{"compound": "AgPS", "space_group": "Pnma", "system": "under 1.5 GPa pressure", "method": "hybrid DFT (HSE06)", "volume [Å³ per atom]": 20.4}
{"compound": "Ti6CoBi", "space_group": "Pm-3", "system": "under 6 GPa pressure", "method": "rMS-RPBEl", "volume [Å³ per atom]": 16.0}
{"compound": "PbGa2", "space_group": "I4/mmm", "method": "hybrid DFT (HSE06)", "volume [Å³ per atom]": 22.9}
{"compound": "V2WMo2", "space_group": "R-3m", "method": "hybrid DFT (HSE06)", "volume [Å³ per atom]": 14.5}
{"compound": "Se2I", "space_group": "C2/m", "method": "PET-OMat-S+D3(BJ) (machine-learned potential)", "volume [Å³ per atom]": 30.2}
{"compound": "WGe2 (tungsten digermanide)", "space_group": "P6_222", "method": "SCAN", "volume [Å³ per atom]": 14.8}
{"compound": "Sr3BiO6", "space_group": "R-3", "method": "DFT (r2SCAN)", "volume [Å³ per atom]": 16.5}
{"compound": "Cr2N (chromium heminitride)", "space_group": "I4_1/amd", "expt.": "Cr2N (P-31m): volume = 9.97 Å³/atom (diffraction)", "method": "DFT (PBEsol)", "volume [Å³ per atom]": 9.3}
{"compound": "S (elemental sulfur)", "space_group": "I4/mmm", "expt.": "S (Fddd): volume = 25.76 Å³/atom (298 K, diffraction)", "method": "sX-LDA", "volume [Å³ per atom]": 21.0}
{"compound": "Heusler NbCo2Al", "system": "-1% uniaxial strain parallel to [001]", "method": "DFT (PBEsol)", "volume [Å³ per atom]": 12.7}
{"compound": "ordered TiSi0.5Ge0.5", "space_group": "C2/m", "method": "PET-OMat-S (machine-learned potential)", "volume [Å³ per atom]": 15.5}
{"compound": "Zr2CoSi3", "space_group": "P6_3/mmc", "method": "HISS", "volume [Å³ per atom]": 14.2}
{"compound": "simple cubic elemental phosphorus", "expt.": "P (Cmce): volume = 19.03 Å³/atom (293 K, diffraction)", "method": "rVV10", "volume [Å³ per atom]": 15.2}
{"compound": "BaS", "space_group": "P63/mmc", "expt.": "BaS (Fm-3m): volume = 32.58 Å³/atom (diffraction)", "method": "DFT (PBEsol)", "volume [Å³ per atom]": 31.3}
{"compound": "Pb2WTiO6", "space_group": "C2/m", "method": "r2SCAN+rVV10", "volume [Å³ per atom]": 12.5}
{"compound": "Y3CuSnSe7", "space_group": "P6_3", "method": "MACE-MPA-0 (machine-learned potential)", "volume [Å³ per atom]": 24.9}
{"compound": "YHf2Al4", "space_group": "I4/mmm", "system": "+1.6% biaxial strain in the (001) plane", "method": "DFT (r2SCAN)", "volume [Å³ per atom]": 20.5}
{"compound": "CsNa2As", "space_group": "Pmmn", "method": "AM05", "volume [Å³ per atom]": 33.8}
{"compound": "Rb2NiF5", "space_group": "P4/mmm", "system": "AFM stacking of FM (001) layers", "method": "DFT (r2SCAN)", "volume [Å³ per atom]": 17.9}
{"compound": "SiTe (silicon monotelluride)", "space_group": "Imma", "method": "rev-vdW-DF2", "volume [Å³ per atom]": 31.1}
{"compound": "Cd3HgZn4Se8", "space_group": "R3m", "method": "DFT (PBEsol)", "volume [Å³ per atom]": 25.3}
{"compound": "BeMnSe2", "space_group": "I-42d", "method": "DFT (r2SCAN)", "volume [Å³ per atom]": 20.8}
{"compound": "Ba5MgTe5S", "space_group": "Cm", "method": "PET-OMat-S+D3(BJ) (machine-learned potential)", "volume [Å³ per atom]": 38.5}
{"compound": "Co2PtPd", "space_group": "P4/mmm", "system": "-0.5% uniaxial strain along [001]", "method": "SevenNet-l3i5 (machine-learned potential)", "volume [Å³ per atom]": 13.5}